Calculated properties

We ran PBE+U on Cr1 F7 Na2 Zn1 (Imma) and found that its largest local spin magnetic moment μ_spin is 2.920 μ_B.
When O6 Pb1 Sr1 Ti2 (I-42m) (+1.5% biaxial strain in the (110) plane) is calculated with PBE, the atomic volume is 12.6 Å³/atom.
We ran MACE-MPA-0 (machine-learned potential) on LaPdInGa (Cmmm) and found that its formation energy per atom is -0.72 eV per atom.
We ran BLYP on PbBiO2Cl (Cmcm) and found that its atomic volume is 21.9 Å³/atom. When it is measured, the volume is 19.49 Å³/atom (diffraction).
We ran PBE+D3(BJ) on gallium(II) sulfide (R-3m) (+2.4% biaxial strain in the (0001) plane) and found that its atomic volume is 22.5 Å³/atom. In the lab, unstrained GaS (P63/mmc) shows a volume of 21.57 Å³/atom (diffraction).
We ran r2SCAN on Ag1 Na1 S1 (Pnma) (at 8 GPa) and found that its atomic volume is 17.0 Å³/atom.
When P1 Se3 Y4 (Pm-3m) is calculated with PBE, the B_0 is 82 GPa.
When ZrSe2 (P42/nmc) is calculated with PBEsol, the calculated VBM–CBM gap is 0.38 eV. In the lab, ZrSe2 (P-3m1) shows a band gap of 1.18 eV.
When Mo3 Nb1 (R-3m) is calculated with PET-OMAD-S (machine-learned potential), the formation energy per atom is -0.06 eV per atom.
When O4 Te1 Zr1 (Cmmm) is calculated with PBEsol, the average electron effective mass is 0.42 mₑ.
We ran SevenNet-0 (machine-learned potential) on As1 Fe1 Na1 O4 (Pnma) (remark: not the ground state) and found that its G_VRH is 25.75 GPa, its isotropic Young's modulus in the Voigt–Reuss–Hill (VRH) scheme is 68.44 GPa, its Poisson's ratio (Hill) is 0.329, its aggregate compressional wave velocity V_P is 5.044 km/s, its aggregate shear-wave velocity V_S is 2.545 km/s and its θ_D^el is 361.4 K.
When a sheet of GeS is calculated with r2SCAN, the valence band maximum below the vacuum level is 5.35 eV.
When C4 Ge1 Si3 (P3m1) (+1.5% biaxial strain in the (0001) plane, other dimensions held) is calculated with MS2, the calculated minimum direct band gap is 3.575 eV.
We ran revTPSS on Ga3 P2 Sb1 (P3m1) and found that its calculated VBM–CBM gap is 0.00 eV. Experiment gives Ga3 P2 Sb1 (alloy, F-43m) a band gap of 1.65 eV (film).
When Ti4CN3 (Cmmm) (-2% biaxial strain in the (001) plane) is calculated with PBEsol, the atomic volume is 9.2 Å³/atom.
When cobalt rhodite (Fd-3m) (+1% biaxial strain in the (001) plane) is calculated with r2SCAN, the D_calc is 7.042 g cm⁻³, the nearest-neighbor distance averaged over all atoms is 2.002 Å, the min. O–1NN distance is 1.981 Å, the longest O–neighbour distance in the first coordination sphere is 2.060 Å and the ε_⊥ (normal to the (001) plane) is -1.158 %.
When F4 Mg1 Zn1 (Cmmm) (+1.6% uniaxial strain along [010]) is calculated with PET-MAD-S 1.6 (machine-learned potential) (remark: without LO-TO splitting), the highest optical phonon frequency at Γ is 514 cm-1.
When Al3 C4 Zr2 (P63/mmc) (-2% uniaxial strain along [11-20]) is calculated with PBE, the c is 22.38 Å, the D_calc is 4.809 g cm⁻³, the nearest-neighbor distance averaged over all atoms is 2.105 Å, the min. Al–1NN distance is 1.922 Å, the longest Al–neighbour distance in the first coordination sphere is 2.060 Å and the mean strain normal to the load axis is 0.439 %. Experimentally, Al3 C4 Zr2 (P63/mmc) has c = 22.2 Å (film, X-ray diffraction). Experimentally, unstrained Al3 C4 Zr2 (P63mc) has a density of 4.73 g/cm³ (ceramic).
We ran PET-OMAD-S (machine-learned potential) on C1 Sn9 (Cm) (remark: without LO-TO splitting) and found that its highest optical phonon frequency at Γ is 528 cm-1.
We ran PBE on Hf1 O6 Zr2 (Immm) and found that its B_0 is 240 GPa.
We ran PBE on Hf2 In1 N5 Sc2 (R-3m) (+2% uniaxial strain along [11-20]) and found that its c is 43.31 Å, its D_calc is 7.896 g cm⁻³, its nearest-neighbor distance averaged over all atoms is 2.265 Å, its min. Sc–1NN distance is 2.258 Å, its longest Sc–neighbour distance in the first coordination sphere is 2.298 Å and its mean strain normal to the load axis is -0.385 %.
We ran PBE on BaPt2S3 (P41212) and found that its directionally averaged hole effective mass (harmonic mean) is 1.102 mₑ.
We ran GW (G₀W₀@LDA) on w-boron nitride (+2% biaxial strain in the (11-20) plane, other dimensions held) and found that its calculated minimum direct band gap is 10.02 eV. Experiment gives BN (hexagonal (h-BN), P63/mmc) a smallest direct gap of 6.4 eV (film, 300 K, photocurrent spectroscopy).
We ran PET-OMat-S (machine-learned potential) on Ge1 N4 Si2 (P21/m) (-2% biaxial strain in the (001) plane) and found that its atomic volume is 11.0 Å³/atom.
When Br2 Cs1 I1 Sn1 (Amm2) (+2% uniaxial strain along [001]) is calculated with PET-MAD-S 1.6 (machine-learned potential), the elastic strain energy is 1.228 meV per atom and the uniaxial stress (+ tensile, − compressive) is 0.465 GPa.
We ran LDA+U on Mn1 P1 Te3 (C2) and found that its magnetic moment per atom is 0.02 μB/atom.
We ran LDA on GeIn2STe3 (R3m) (remark: without LO-TO splitting) and found that its highest optical phonon frequency at Γ is 209 cm-1.
We ran HSE06 on a sheet of GaSe and found that its calculated VBM–CBM gap is 2.70 eV.
We ran PBE on Fe1 Mn2 Pt3 (Cmmm) and found that its magnetic moment per atom is 1.60 μB/atom.
We ran EAM (force field) on tungsten (Im-3m) (-3% biaxial strain in the (001) plane) and found that its elastic strain energy is 50.75 meV per atom and its mean in-plane stress σ_∥ (positive = tensile) is -17.00 GPa.
We ran PBEsol on dicesium trisulfide (Cmc21) and found that its average electron effective mass is 0.65 mₑ.
We ran WC on Ba2 O9 Sr1 Ti3 (Pm) (-2.4% biaxial strain in the (001) plane) and found that its directionally averaged hole effective mass (harmonic mean) is 1.237 mₑ.